Calculated properties

Task: estimate the DFT-r2SCAN result for Mg2CoIn8 in P4/mmm, No. 123.
Answer: formation enthalpy -0.02 eV atom⁻¹

Q: What does DFT-r2SCAN give for 33R-silicon carbide?
A: The linear pressure coefficient of E_g is 0.3 meV/GPa, the calculated volumetric deformation potential of the energy gap is -0.07 eV, the calculated logarithmic volume derivative of the minimum direct bandgap is -0.39 eV and the hydrostatic bulk modulus is 228 GPa.
Measurements on SiC (3C, F-43m) find a pressure slope of the gap of -3.4 meV/GPa (reanalysed experimental data, absorption edge). Measurements on SiC (β, F-43m) find a bulk modulus of 220 GPa.

Task: estimate the DFT-r2SCAN result for Zr6Fe2In in Immm.
Answer: average volume per atom 20.8 Å³/atom

Q: What does DFT-r2SCAN give for ZrPd5Au6 in Immm, No. 71?
A: The density of states at the Fermi energy including spin-orbit interaction is 0.40 per eV per atom.

Q: What does DFT-r2SCAN give for WO3 in Pbcm?
A: The linear pressure coefficient of E_g is -17.2 meV/GPa, the calculated volumetric deformation potential of the energy gap is 2.67 eV, the calculated logarithmic volume derivative of the minimum direct bandgap is 2.63 eV and the hydrostatic bulk modulus is 155 GPa.
When WO3 (P21/c) is measured, the bulk modulus is 27 GPa.

Q: What does DFT-r2SCAN give for La6NiAl2 in P-62m, No. 189?
A: The size of the Al NMR quadrupolar coupling C_Q is 8.32 MHz and the position of the highest-frequency peak in the aluminum NQR spectrum is 2.50 MHz.

Task: estimate the DFT-r2SCAN result for SrLa2Ru in P-3m1, No. 164.
Answer: R(450 nm) 47 %, R(550 nm) 51 %, R(633 nm) 52 % and R(650 nm) 52 %

Q: What does DFT-r2SCAN give for Pd16S7 in I-43m, No. 217?
A: The number of electrons in occupied 4d states per Pd atom is 9.2, the band center ε_4d − E_F of occupied Pd states is -2.60 eV, the number of electrons in occupied 3p states per S atom is 4.4 and the band center ε_3p − E_F of occupied S states is -4.84 eV.

Task: estimate the DFT-r2SCAN result for Hf3Nb2Sn3 in P6_3/mcm, No. 193.
Answer: lightness (L*) 78, CIE 1976 a* coordinate 1, b* 9 and C*_ab 9

Task: estimate the DFT-r2SCAN result for Ba2CaZn3Ge4 in P-4m2, No. 115.
Answer: EFG tensor eigenvalue V_zz for Ba 5.82 ×10²¹ V/m², η_Q(Ba) 0.66, size of the Ba NMR quadrupolar coupling C_Q 33.2 MHz, position of the highest-frequency peak in the barium NQR spectrum 17.8 MHz, EFG tensor eigenvalue V_zz for Ca -1.25 ×10²¹ V/m² and η_Q(Ca) 0.00

Task: estimate the r2SCAN+rVV10 result for moschelite (mercurous iodide).
Answer: hole effective mass in the ab plane 0.48 m_e and hole effective mass along the c axis 2.9 m_e

Task: estimate the r2SCAN+rVV10 result for C12H21NO2 in Cc, No. 9.
Answer: effective mass of holes at an angle of 2° to [10−1] 4.0 m_e and hole effective mass along the b axis 12 m_e

Q: What does r2SCAN+rVV10 give for Na3CeAc2Se6 in C2/m, No. 12?
A: The electron density-of-states effective mass is 17 m_e, the effective conduction band density of states (300 K) is 1.8e+21 cm⁻³, the gap to the next-higher conduction band in the same spin channel is 0.00 eV, the hole DOS effective mass is 23 m_e, the effective density of states for holes at T = 300 K is 2.7e+21 cm⁻³ and the energy offset ΔE to the next same-spin valence band is 1.43 eV.

Task: estimate the DFT-r2SCAN result for Na2In(CO3)(PO4) in P21/m.
Answer: formation enthalpy -2.09 eV atom⁻¹

Task: estimate the DFT-r2SCAN result for Fe5Pt6Al in Cmmm, No. 65.
Answer: μ_0M 1.24 T and spin polarization P at the Fermi energy -51 %

Q: What does r2SCAN+rVV10 give for Cs8Au4HCl3 in R-3m?
A: The mean Bader basin volume V_Bader of Cs is 40.4 Å^3, the mean Bader basin volume V_Bader of Au is 50.2 Å^3, the mean Bader basin volume V_Bader of H is 25.3 Å^3 and the mean Bader basin volume V_Bader of Cl is 39.0 Å^3.

Task: estimate the DFT-r2SCAN result for ZrRhSi in P21/m.
Answer: ε″ (interband, 3 eV) 16 and ε″ (interband, 5 eV) 9.0

Task: estimate the r2SCAN+U result for FeGeSbO6 in P-31c.
Answer: abs(m_spin) on Fe (SOC) 4.10 Bohr magnetons

Task: estimate the DFT-r2SCAN result for La8Sn5Bi in I-4, No. 82.
Answer: formation enthalpy -0.96 eV atom⁻¹

Task: estimate the DFT-r2SCAN result for Pd2SnSb in Pmma, No. 51.
Answer: Pd-4d N(E_F) per eV per Pd atom 0.21, Sn-5s N(E_F) per eV per Sn atom 0.084, Sn-5p N(E_F) per eV per Sn atom 0.43, Sb-5s N(E_F) per eV per Sb atom 0.077 and Sb-5p N(E_F) per eV per Sb atom 0.39

Task: estimate the GW (G0W0@r2SCAN) result for alpha-zinc molybdate.
Answer: calculated direct gap E_g^dir 6.00 eV, QP renormalization factor Z_VBM 0.76, quasiparticle weight at the conduction band minimum 0.79, calculated energy gap including spin-orbit interaction 5.93 eV and calculated direct gap E_g,dir with spin-orbit coupling included 5.99 eV
Experimentally, it has an optical gap of 3.96 eV (roughly, as the cut-off of a 2 mm thickness, at an unstated temperature, by optical transmission, on a single crystal).

Q: What does r2SCAN+rVV10 give for C14H15BrN2O in P2_1, No. 4?
A: The electron band mass is 6.30 m_e.

Task: estimate the r2SCAN+rVV10 result for La3GeSe2 in Immm.
Answer: EFG tensor eigenvalue V_zz for Ge 2.59 ×10²¹ V/m², η_Q(Ge) 0.61, size of the Ge NMR quadrupolar coupling C_Q 12.3 MHz, position of the highest-frequency peak in the germanium NQR spectrum 1.98 MHz, EFG tensor eigenvalue V_zz for Se -1.36 ×10²¹ V/m² and η_Q(Se) 0.79

Task: estimate the DFT-r2SCAN result for Sr3(SeO3)2Cl2 in C2, No. 5.
Answer: electron density-of-states effective mass 2.4 m_e, effective conduction band density of states (300 K) 9.3e+19 cm⁻³, CB1–CB2 separation 0.54 eV, hole eff. mass 4.5 m_e, hole DOS effective mass 12 m_e and effective density of states for holes at T = 300 K 1e+21 cm⁻³

Q: What does DFT-r2SCAN give for YAu2Al4Si in P4/nmm, No. 129?
A: The D(E_F) is 0.18 per eV per atom.

Task: estimate the r2SCAN+rVV10 result for Sr2AgAu3Sb4 in P-4m2, No. 115.
Answer: R(450 nm) 47 %, R(550 nm) 46 %, R(633 nm) 43 % and R(650 nm) 43 %

Q: What does r2SCAN+U give for Sr3Mn2MoO9 in P-3m1?
A: The Sr-4d N(E_F) per eV per Sr atom is 0.00, the Mn-3d N(E_F) per eV per Mn atom is 0.12, the Mo-4d N(E_F) per eV per Mo atom is 0.012 and the O-2p N(E_F) per eV per O atom is 0.019.

Task: estimate the DFT-r2SCAN result for LaYCu2As4 in P4mm.
Answer: D(E_F) 0.21 per eV per atom

Q: What does DFT-r2SCAN give for WMoRhPt in Pmmm, No. 47?
A: The mean Bader basin volume V_Bader of W is 13.9 Å^3, the mean Bader basin volume V_Bader of Mo is 13.1 Å^3, the mean Bader basin volume V_Bader of Rh is 14.9 Å^3 and the mean Bader basin volume V_Bader of Pt is 17.4 Å^3.

Q: What does DFT-r2SCAN give for Cs2Li2ZnF6 in R-3m, No. 166?
A: The calculated direct gap E_g^dir is 6.21 eV.

Q: What does DFT-r2SCAN give for PtAg2Zn6 in C2/c, No. 15?
A: The formation enthalpy is -0.16 eV atom⁻¹.

Q: What does DFT-r2SCAN give for Mg5Ga12Al2 in C2/m, No. 12?
A: The average volume per atom is 18.6 Å³/atom.